DFT results

formula  space group  case  theory  result  experiment
AgCu2GeTe4  I-42m  (105) surface  r2SCAN+rVV10  surface formation energy 0.59 J/m^2  -
potassium manganate (K$_{2}$MnO$_{4}$)  No. 62  -  r²SCAN  volume per atom 16.3 Å³/atom  volume 16.65 Å³/atom (diffraction)
BiTa$_{3}$O$_{9}$  No. 62  -  HSE  net spin moment 0.00 μ_B/atom  -
ScGaO$_{3}$  No. 12  -  HSE  calculated direct gap E$_{g}$^dir 5.33 eV; calculated band gap in the presence of spin-orbit coupling 5.33 eV; crystallographic density D$_{x}$ 4.58 g cm⁻³; energy above the convex hull of competing phases -10 meV/atom  -
monoclinic WCdMg2O6  P2_1, #4  -  r²SCAN  E$_{form}$ -2.39 eV/atom  -
Y$_{3}$P$_{2}$Se  No. 164  -  r2SCAN+rVV10  particle elongation (Gibbs–Wulff construction) 1; flatness of the equilibrium crystal habit 1.01; percentage area of the main crystallographic form in the equilibrium habit 95 %; mean surface energy of the equilibrium morphology 0.95 J/m^2; formation energy E$_{f}$ of 5 nm NPs -1.827 eV/atom; Wadell sphericity of the Wulff polyhedron 0.82  -
CaTi$_{2}$SnO$_{6}$  No. 31  -  GGA-PBEsol  K$_{0}$ 113 GPa  -
Cu$_{2}$AlSe$_{3}$  No. 9  -  r2SCAN+rVV10  crystallographic density D$_{x}$ 5.16 g cm⁻³; energy above the convex hull of competing phases -2 meV/atom; E$_{coh}$ 3.91 eV/atom; electronic DOS g(E$_{F}$) 0.51 per eV per atom  -
rock-salt ZrB  Fm-3m  (100) surface  the study of adsorption in HSE06+D4 (starting from r2SCAN's structures)  adsorption energy ΔE_H calculated with HSE06+D4 -1.341 eV  -
Ca2CdAs2  Cm  -  r2SCAN+rVV10  E$_{form}$ -1.12 eV/atom  -
Sm2ZnGa3  Fmmm  -  r²SCAN  volume per atom 21.7 Å³/atom  -
rock-salt scandium antimonide  No. 225  -  r2SCAN+rVV10  average energy of a set of vacancies 2.62 eV  -
Ta$_{54}$Be  No. 123  without spin polarization  r²SCAN  E$_{form}$ 0.04 eV/atom  -
Pt3BiSbSe2  C2/m  -  r²SCAN  crystallographic density D$_{x}$ 11.52 g cm⁻³; energy above the convex hull of competing phases 48 meV/atom; E$_{coh}$ 4.21 eV/atom; electronic DOS g(E$_{F}$) 0.28 per eV per atom  -
(102)-oriented Sc$_{2}$CuSi$_{3}$ surface  No. 69  -  r²SCAN  surface formation energy 1.29 J/m^2  -
(10$\bar{1}$1)-oriented V$_{3}$C surface  No. 182  -  r²SCAN  surface formation energy 2.80 J/m^2  -